DFT results

Ba5Si8O21 (space group Cc), treated as non-magnetic by r2SCAN => mean atomic volume 15.7 Å³ per atom; vs measured: Ba5Si8O21 (C2/c): volume = 15.52 Å³/atom (diffraction)
CrSF (space group Pmmn) by r2SCAN+rVV10 => mean atomic volume 15.3 Å³ per atom
ScGe (space group Cmcm) by r2SCAN => mean atomic volume 19.1 Å³ per atom
Ba5YO6 (space group C2/m) by r2SCAN+rVV10 => mean atomic volume 19.3 Å³ per atom
Y2Mn2Si2C (space group C2/m) by r2SCAN => mean atomic volume 16.5 Å³ per atom
CaMnTe2 (space group R-3m) by r2SCAN => mean atomic volume 28.7 Å³ per atom
Ta2Re (space group I4/mmm) by r2SCAN => mean atomic volume 16.8 Å³ per atom
chalcopyrite CuGaTe2 by r2SCAN+rVV10 => mean atomic volume 26.9 Å³ per atom